Computed values

According to PBEsol, rhombohedral TiLa<sub>2</sub>CaO<sub>6</sub> [#148] (at the lattice parameters of CaLa<sub>2</sub>ZrO<sub>6</sub>) has a median of the optical transition energies of 6.996 eV.
According to PBEsol, Ir4Mn [C2/m] (at 4 GPa) has a lattice parameter a of 4.644 Å, a unit-cell parameter b of 2.679 Å, a unit cell dimension c of 10.92 Å, a theoretical density of 20.35 g cm⁻³, a mean NN distance of 2.610 Å and a min. Mn–1NN distance of 2.563 Å.
At the SevenNet-0+D3(BJ) (machine-learned potential) level, monoclinic AgH<sub>4</sub>C<sub>2</sub>N<sub>3</sub>Se<sub>2</sub> [#14] shows a bulk elastic modulus of 18 GPa.
When unstrained Ni3Mo (Pmmn) is measured, the volume is 11.90 Å³/atom (diffraction). At the HSE06 level, orthorhombic Ni<sub>3</sub>Mo [#59] (under biaxial strain of +1.2% in the (010) plane) shows a volume of 11.6 Å^3/atom.
At the r²SCAN level, monoclinic Mg<sub>2</sub>CaCs<sub>2</sub>Te<sub>4</sub> [#12] (remark: doubtful) shows a hole effective mass m<sub>h</sub>* harmonically averaged over directions of 0.898 mₑ.
At the MN12-SX level, monoclinic BiAsSb<sub>2</sub>S<sub>3</sub>Te<sub>3</sub> [#6] (at the lattice parameters of ScBiSb<sub>2</sub>S<sub>3</sub>Te<sub>3</sub>) shows a calculated E<sub>g</sub> of 0.35 eV.
According to v2-sregTM, tetragonal SnLuY [#129] has a calculated E<sub>g</sub> of 0.00 eV.
According to optB88-vdW, VSi2 [Pnma] has an electronic density of states near the Fermi level (within about 0.4 eV) of 0.654 states/eV per atom.
At the mBEEF level, orthorhombic ordered Hf<sub>0.125</sub>Zr<sub>0.125</sub>Ti<sub>0.75</sub>N [#69] (+1.5% [100]/[010] shear strain) shows an electronic density of states near the Fermi level (within about 0.4 eV) of 0.399 states/eV per atom.
According to HSE06, tetragonal Ir<sub>8</sub>Mo [#139] has an electronic density of states near the Fermi level (within about 0.2 eV) of 0.581 states/eV per atom.
According to HSE06, tetragonal CoHgC<sub>4</sub>N<sub>4</sub>Se<sub>4</sub> [#82] (under biaxial strain of +0.8% in the (001) plane) has an electron effective mass m* of 5.02 mₑ.
According to r2SCAN+rVV10, triclinic C<sub>18</sub>H<sub>10</sub>Cl<sub>2</sub>O<sub>2</sub>Se<sub>2</sub> [#2] has a calculated E<sub>g</sub> of 1.28 eV.
According to PBEsol, trigonal VMnCsF<sub>6</sub> [#149] has a largest atomic spin magnetic moment of 4.528 μ_B.
At the PBEsol level, rhombohedral Ga<sub>7</sub>N<sub>2</sub>As<sub>3</sub>Sb<sub>2</sub> [#160] shows a volume of 20.8 Å^3/atom.
At the MACE-MPA-0 (machine-learned potential) level, orthorhombic NiRu<sub>7</sub> [#47] shows a lowest zone-centre optic mode frequency (negative when imaginary) of 76.09 cm^-1.
According to PBEsol, orthorhombic In<sub>3</sub>BAs<sub>2</sub>Sb<sub>2</sub> [#25] has a lowest zone-centre optic mode frequency (negative when imaginary) of 26.48 cm^-1.
As measured, Ag2ZnGeS4 (I-42m) has a band gap of 2.5 eV (tetragonal). At the HSE06 level, Ag2ZnGeS4 [I-42m] shows a calculated E<sub>g</sub> of 1.75 eV.
According to HSEsol, a sheet of ScGeBiTe4 has a calculated E<sub>g</sub> (direct) of 1.244 eV and a hole effective mass m<sub>h</sub>* harmonically averaged over directions of 0.388 mₑ.
According to HSE06+D3(BJ), monoclinic CH<sub>7</sub>N<sub>7</sub>O<sub>4</sub> [#7] (under biaxial strain of -1% in the (001) plane) (remark: doubtful: the cell isn't fully relaxed) has a calculated E<sub>g</sub> (direct) of 4.111 eV, a hole effective mass m<sub>h</sub>* harmonically averaged over directions of 4.837 mₑ, a strain energy per atom of 0.060 meV/atom and an average in-plane stress (tensile positive) of -0.142 GPa.
According to rMS-RPBEl, monoclinic AuCl<sub>3</sub> [#14] (under biaxial strain of +0.75% in the (001) plane) has a calculated E<sub>g</sub> (direct) of 1.594 eV.
According to HSE06+D3(BJ), CBr3F [Pnma] has a calculated E<sub>g</sub> of 4.79 eV.
According to HSE06, tetragonal BaGe<sub>2</sub>As<sub>2</sub> [#105] has a heat of formation of -0.60 eV/atom.
According to PBEsol, tetragonal MoLiNaO<sub>4</sub> [#82] (remark: doubtful) has a hole effective mass m<sub>h</sub>* harmonically averaged over directions of 6.893 mₑ.
At the vdW-DF3-opt1 level, TiCu2 [Cmcm] shows a calculated E<sub>g</sub> of 0.00 eV.
According to SevenNet-0+D3(BJ) (machine-learned potential), cubic TaAlCa<sub>2</sub>O<sub>6</sub> [#225] has a bulk elastic modulus of 184 GPa.
According to PET-OMAD-S (machine-learned potential), rhombohedral GeGa<sub>2</sub>Te<sub>4</sub> [#166] (remark: doubtful: it includes the strain energy of another functional's geometry) has a heat of formation of -0.16 eV/atom.
At the PBEsol level, triclinic RuMo<sub>2</sub>Te<sub>4</sub> [#2] shows a lowest zone-centre optic mode frequency (negative when imaginary) of 69.17 cm^-1.
According to vdW-DF-cx, tetragonal AlGaInAs<sub>3</sub> [#107] (remark: doubtful: it includes the strain energy of another functional's geometry) has a heat of formation of -0.11 eV/atom.
According to N12, rhombohedral AlCoSr<sub>2</sub> [#160] (at the lattice parameters of Sr<sub>2</sub>PdAl) has an electronic density of states near the Fermi level (within about 0.2 eV) of 0.952 states/eV per atom and a mean Fermi speed of 3.104 10⁵ m/s.
At the PBEsol level, monoclinic ordered Cd<sub>2</sub>Ge<sub>0.5</sub>Si<sub>0.5</sub>O<sub>4</sub> [#10] shows a calculated E<sub>g</sub> of 0.79 eV.
According to PBEsol, orthorhombic Al<sub>5</sub>GaAs<sub>6</sub> [#25] (under biaxial strain of +1.2% in the (001) plane) (remark: without LO-TO splitting) has a highest phonon wavenumber at q = 0 (without LO–TO splitting) of 370 cm^-1.
According to HSE06, cubic ordered Nb<sub>3</sub>In<sub>0.5</sub>Ga<sub>0.5</sub> [#200] (+1.2% [111] uniaxial strain) (remark: doubtful: the cells may differ in a second way, such as a distortion that only some of them made, so their differences needn't come from the stated change) has an electronic density of states near the Fermi level (within about 0.2 eV) of 0.855 states/eV per atom.